Within WC, Fe₃Pd₂Ni [C2/m] (at a pressure of 9 GPa) is found to have a magnetic moment per atom of 1.58 Bohr magnetons per atom.
Within DFT-PBEsol, FeSbO₄ [I4₁md] (under biaxial strain of +2.4% in the (001) plane, other dimensions fixed) is found to have a magnetic moment per atom of 0.00 Bohr magnetons per atom.
ZrCo₅ [F-43m] (-1.2% uniaxial deformation along [111]) was studied in DFT (LDA), where its magnetic moment per atom equals 0.98 Bohr magnetons per atom.
Cr₃RuAl₄ [P4/mmm] was studied in r²SCAN+rVV10, where its magnetic moment per atom equals 1.17 Bohr magnetons per atom.
LuVPO [Pmma] (+1% biaxial strain in the (100) plane) was studied in DFT-HSE06, where its magnetic moment per atom equals 0.00 Bohr magnetons per atom.
Within DFT-HSE06, TiFeIrZn [F-43m] (up-up-down-down magnetic structure) is found to have a magnetic moment per atom of 0.00 Bohr magnetons per atom.
Within MS1, NbFeAs [P-62m] (remark: not the ground state; doubtful: it relaxed to a cell whose proportions differ from the given one's by over 8%) is found to have a magnetic moment per atom of 0.68 Bohr magnetons per atom.
Within DFT (LDA), VClBr3 [Pmn21] (at 1.5 GPa) is found to have a magnetic moment per atom of 0.20 Bohr magnetons per atom.
Within TASK, LiSc₂RuO₆ [C2/m] is found to have a magnetic moment per atom of 0.30 Bohr magnetons per atom.
Within mBEEF, Sc₂CrAuC [Cmmm] (++− spin pattern) (remark: doubtful) is found to have a magnetic moment per atom of 0.15 Bohr magnetons per atom.
Within DFT-HSE06, SiMnSe₄ [C2/m] ((100) in-plane biaxial strain of +0.5%) is found to have a magnetic moment per atom of 0.50 Bohr magnetons per atom.
Within DFT-r2SCAN, MnCo₂Ni₉ [I4/mmm] (I4/mmm site ordering, fraction of unlike pairs = 56%) is found to have a magnetic moment per atom of 1.17 Bohr magnetons per atom.
ordered Fe₂NiAl₀.₅Ga₀.₅ [P-4m2] was studied in DFT-PBEsol, where its magnetic moment per atom equals 1.17 Bohr magnetons per atom.
CoPt₆Pd₅ [Cmmm] was studied in TASK, where its magnetic moment per atom equals 0.54 Bohr magnetons per atom.
Within TM, Mo₃S₂Te₄ [P3m1] (using the Sn₃S₂Te₄ cell parameters) is found to have a magnetic moment per atom of 0.67 Bohr magnetons per atom.
Within DFT-HSE06, CaEuFe₄Si₄ [Cmmm] ((010) in-plane biaxial strain of -1%) is found to have a magnetic moment per atom of 1.82 Bohr magnetons per atom.
CoPdNi₄ [C2/m] (-3% uniaxial deformation along [100]) was studied in DFT-r2SCAN, where its magnetic moment per atom equals 0.88 Bohr magnetons per atom.
YMn₂Ni₃ [P6/mmm] was studied in DFT-PBE, where its magnetic moment per atom equals 1.35 Bohr magnetons per atom.
Within vdW-DF2, Ag2MnSiS4 [I-42m] (spins parallel) is found to have a magnetic moment per atom of 0.62 Bohr magnetons per atom.
Within WC, NiVO₄ [P2/c] (at a pressure of 6 GPa) is found to have a magnetic moment per atom of 0.16 Bohr magnetons per atom.
Within PBEsol+SOC, Mn₄FeAl₂O [P-3m1] is found to have a magnetic moment per atom of 0.97 Bohr magnetons per atom.
Within DFT-PBEsol, HfCoPdIn [P-43m] (remark: doubtful) is found to have a magnetic moment per atom of 0.19 Bohr magnetons per atom.
ZrCo₂Al [Pm-3m] was studied in MS0, where its magnetic moment per atom equals 0.36 Bohr magnetons per atom. When ZrCo2Al (Fm-3m) is measured, the saturation moment per atom is 0.1975 μB.
MnPt3Ni12 [P4/mmm] was studied in DFT-r2SCAN, where its magnetic moment per atom equals 0.89 Bohr magnetons per atom.